{"formula": "rhombohedral LaBiFe2O6", "sg": "R32", "case": "external pressure of 7.5 GPa", "xc": "LAK", "magnetic moment per atom [μB/atom]": 0.91}
{"formula": "cubic Hg3PO4I", "sg": "P213", "xc": "GGA-PBE", "E_f [eV per atom]": -1.20}
{"formula": "trigonal MgCd2SeTe2", "sg": "P3m1", "xc": "GGA-PBEsol", "E_f [eV per atom]": -0.61}
{"formula": "Mn2Fe2Co", "sg": "Cm", "case": "+3.6% biaxial strain in the (001) plane, other dimensions held", "xc": "GGA-PBEsol", "remark": "doubtful", "magnetic moment per atom [μB/atom]": 0.33}
{"formula": "zinc blende ZnTe", "case": "external pressure of 4 GPa", "xc": "RPBE", "mean atomic volume [Å^3/atom]": 28.3, "experiment": "ZnTe (F-43m) at ambient pressure: volume = 28.08 Å³/atom (diffraction)"}
{"formula": "TaNSe", "sg": "P21/c", "case": "-1.6% uniaxial strain along [010]", "xc": "r2SCAN meta-GGA", "mean atomic volume [Å^3/atom]": 14.6}
{"formula": "orthorhombic Ag5PS4Cl2", "sg": "Amm2", "case": "+1.6% (010) biaxial strain", "xc": "HSE06@PBE", "theoretical bandgap [eV]": 2.42, "experiment": "unstrained Ag5PS4Cl2 (Amm2): band gap = 2.71 eV (powder, UV-vis-NIR diffuse reflectance)"}
{"formula": "Pd2HgMgO4", "sg": "C2/m", "xc": "DFT-LDA", "E_f [eV per atom]": -1.00}
{"formula": "rhombohedral AgFeAsCl", "sg": "R3m", "xc": "MACE-MPA-0 (machine-learned potential)", "remark": "not the ground state; doubtful: it relaxed to a cell whose proportions differ from the given one's by over 8%; without LO-TO splitting", "top zone-centre optical mode [cm-1]": 236}
{"formula": "trigonal Co2NiSi6", "sg": "P-3m1", "case": "external pressure of 2 GPa", "xc": "optB88-vdW", "mean atomic volume [Å^3/atom]": 12.9}
{"formula": "rhombohedral MgAl2S2Se2", "sg": "R-3m", "case": "-0.8% (0001) biaxial strain", "xc": "MACE-MPA-0+D3(BJ) (machine-learned potential)", "mean atomic volume [Å^3/atom]": 21.9}
{"formula": "trigonal Co2CCl2", "sg": "P-3m1", "xc": "rVV10", "density [g cm⁻³]": 4.785, "nearest-neighbor distance averaged over all atoms [angstrom]": 2.194, "lattice constant a [angstrom]": 3.150, "lattice parameter c [angstrom]": 8.109, "mean distance d_avg of the 3 nearest atoms from the Co site [angstrom]": 2.022}
{"formula": "orthorhombic CuZnAlSb2", "sg": "Pmmm", "xc": "GGA-PBE", "E_f [eV per atom]": 0.21}
{"formula": "triclinic In4SeS3", "sg": "P1", "case": "-0.75% (001) biaxial strain", "xc": "HSE06@PBE", "theoretical direct band gap [eV]": 2.236}
{"formula": "VSn3S4Se4", "sg": "P-3m1", "case": "-3% uniaxial strain along [1-100]", "xc": "PBE+D3(BJ)", "magnetic moment per atom [μB/atom]": 0.09}
{"formula": "B2 CoAl", "case": "external pressure of 6 GPa", "xc": "revPBE", "density of states within about 0.2 eV of the Fermi energy [states/eV per atom]": 0.421}
{"formula": "β-TaNO", "xc": "HSE06@PBE", "theoretical direct band gap [eV]": 3.533, "experiment": "smallest direct gap = 2.67 eV (powder, optical)"}
{"formula": "ScCu2", "sg": "P6/mmm", "case": "at 3 GPa", "xc": "r2SCAN meta-GGA", "remark": "without LO-TO splitting", "top zone-centre optical mode [cm-1]": 236}
{"formula": "As", "sg": "Pm-3m", "xc": "GGA-PBE", "mean atomic volume [Å^3/atom]": 20.4, "experiment": "As (R-3m): volume = 21.52 Å³/atom (299 K, diffraction)"}
{"formula": "trigonal ScGe2SbTe5", "sg": "P3m1", "case": "-1.5% (0001) biaxial strain", "xc": "DFT-LDA", "directionally averaged hole effective mass (harmonic mean) [m_e]": 0.143}
{"formula": "Ga2NP", "sg": "P3m1", "case": "on the lattice of Al2NP", "xc": "GGA-PBE", "remark": "without LO-TO splitting", "top zone-centre optical mode [cm-1]": 574}
{"formula": "FeSe", "case": "sheet, +2% uniaxial strain along a shortest lattice vector, other dimensions held", "xc": "GGA-PBE", "remark": "doubtful; without LO-TO splitting", "top zone-centre optical mode [cm-1]": 325}
{"formula": "cubic Au2Pb", "sg": "Fd-3m", "case": "+3.6% (110) biaxial strain", "xc": "WC", "mean atomic volume [Å^3/atom]": 22.0, "experiment": "unstrained Au2Pb (Fd-3m): volume = 20.75 Å³/atom (diffraction)"}
{"formula": "BO2N", "case": "isolated sheet, in-plane uniaxial ε = +1%, ⊥ shortest lattice translation, other dimensions kept constant", "xc": "GGA-PBEsol", "softest optical mode frequency at q = 0 (negative if unstable) [cm-1]": 201.3}
{"formula": "tetragonal CoPt2Ni3Si6", "sg": "P4mm", "xc": "GGA-PBEsol", "lattice constant a [angstrom]": 3.228, "lattice parameter c [angstrom]": 14.28, "density [g cm⁻³]": 8.858, "nearest-neighbor distance averaged over all atoms [angstrom]": 2.327, "shortest bond length from Si to its first coordination sphere [angstrom]": 2.235, "maximum distance from Si to its first-shell neighbors [angstrom]": 2.812}
{"formula": "NiFe", "sg": "R-3m", "case": "+1% uniaxial strain along [11-20]", "xc": "MEAM (force field)", "mean atomic volume [Å^3/atom]": 11.5, "experiment": "unstrained NiFe (P4/mmm): volume = 11.49 Å³/atom (diffraction)"}
{"formula": "hcp Ag", "case": "-3.6% biaxial strain in (0001), no Poisson relaxation", "xc": "GGA-PBEsol", "theoretical bandgap [eV]": 0.00, "experiment": "unstrained Ag (phase not stated): band gap = 0 eV (a metal, no gap)"}
{"formula": "cubic NiHgF3", "sg": "Pm-3m", "case": "magnetic moments reversed on every other (001) plane", "xc": "DFT-LDA", "theoretical bandgap [eV]": 0.00}
{"formula": "Ba2ScTaO6", "sg": "P4/mmm", "case": "-2.4% biaxial strain in the (001) plane", "xc": "PET-OMat-S (machine-learned potential)", "mean atomic volume [Å^3/atom]": 14.0}
{"formula": "AlGaN2", "sg": "P3m1", "case": "-2% biaxial strain in the (11-20) plane", "xc": "PET-MAD-S 1.6 (machine-learned potential)", "softest optical mode frequency at q = 0 (negative if unstable) [cm-1]": 189.6}
{"formula": "stannite Cu2MnSnS4", "xc": "GGA-PBEsol", "mean atomic volume [Å^3/atom]": 19.7}
{"formula": "rhombohedral SnGe", "sg": "R-3m", "case": "-1.5% (11-20) biaxial strain", "xc": "GGA-PBEsol", "density of states within about 0.2 eV of the Fermi energy [states/eV per atom]": 0.183, "⟨vF⟩ [10⁵ m/s]": 4.817, "strain energy [meV atom⁻¹]": 3.880, "mean in-plane stress σ∥ (positive = tensile) [GPa]": -1.354}